Computed values

SevenNet-0 (machine-learned potential) gives Pb2MgGeS4 [#25] (remark: without LO-TO splitting) an ω_max(Γ) of 258 cm^-1.
DFT (r2SCAN) gives MgZnIn4O8 [Amm2] a V/N of 11.7 Å3/atom.
DFT (r2SCAN) gives W4AlGeC2 [P-6m2] a V/N of 13.3 Å3/atom.
DFT-PBEsol gives AuAlSTe [I212121] a V/N of 24.7 Å3/atom.
rev-vdW-DF2 gives PtSnMoS6 [#156] an electronic DOS in a window of about ±0.2 eV centered on the Fermi energy of 0.191 states/eV per atom.
rev-vdW-DF2 gives Ti3Sn [#221] (-1.2% (110) biaxial strain) a V/N of 17.4 Å3/atom.
rVV10 gives Pd2SeS3 [#4] a V/N of 20.5 Å3/atom.
DFT (r2SCAN) gives CaAg2Se4 [#88] (pressurized to 3 GPa) a V/N of 23.1 Å3/atom.
hybrid DFT (HSE06) predicts that HfGeN2O [#9] has a V/N of 17.0 Å3/atom.
r2SCAN+rVV10 gives LiLa2FeO6 [R-3] (-3% biaxial strain in the (11-20) plane) (remark: not the ground state; doubtful) an electron effective mass of 1.36 m_0.
hybrid DFT (HSE06) gives Ba2Nb5O9 [#123] (+1% (001) biaxial strain) a V/N of 13.4 Å3/atom. As measured, unstrained Ba2Nb5O9 (P4/mmm) has a volume of 13.29 Å³/atom (diffraction).
DFT (r2SCAN) gives Ti2GeAs3 [#115] a V/N of 16.7 Å3/atom.
DFT-PBEsol predicts that Hf2Ir2Co2InGa [#82] has a ΔHf of -0.48 eV per atom.
DFT-PBEsol predicts that SrS [Pm-3m] (at 3 GPa) has a harmonic average of the effective mass of holes over crystal directions of 0.387 m_0.
DFT (r2SCAN) gives MoTiSn2Se8 [#12] an electronic DOS in a window of about ±0.4 eV centered on the Fermi energy of 0.498 states/eV per atom.
MS-PBEl predicts that SnSb3 [R-3m] has an electronic DOS in a window of about ±0.2 eV centered on the Fermi energy of 0.396 states/eV per atom.
hybrid DFT (HSE06) predicts that Na2MnSnSe4 [I-4] has a reflectivity at 589 nm of 23.75 %, a refractive index at 589 nm of 2.900, an extinction coefficient at 589 nm of 0.038, a refractive index at 193 nm of 2.203 and an extinction coefficient at 193 nm of 1.611.
MS-B86bl gives Mn3Co5Pt2 [#156] (remark: doubtful) a net magnetization of 1.74 μB per atom.
AM05 gives YCoRuGe2 [#119] a ΔHf of -0.65 eV per atom.
GFN1-xTB (tight binding) gives In5AlP4As2 [#156] (+3% (11-20) biaxial strain) a strain energy of 14.77 meV per atom and a mean biaxial stress (tension positive) of 3.052 GPa.
rev-vdW-DF2 predicts that V4ZrS10 [#164] (-1% (0001) biaxial strain) has a net magnetization of 0.15 μB per atom.
B1WC gives HfO2 [Pca21] (-0.75% uniaxial strain along [001]) a calculated minimum vertical band gap of 6.078 eV. Experiment gives unstrained HfO2 (monoclinic, P21/c) a smallest direct gap of 5.61 eV (powder, 300 K, diffuse reflectance).
r2SCAN+D3(BJ) predicts that C14H16N2S6 [P-1] (at 4 GPa) has a V/N of 9.3 Å3/atom.
GFN1-xTB (tight binding) gives InGaP2 [#156] (-4.5% (0001) biaxial strain) a V/N of 22.6 Å3/atom.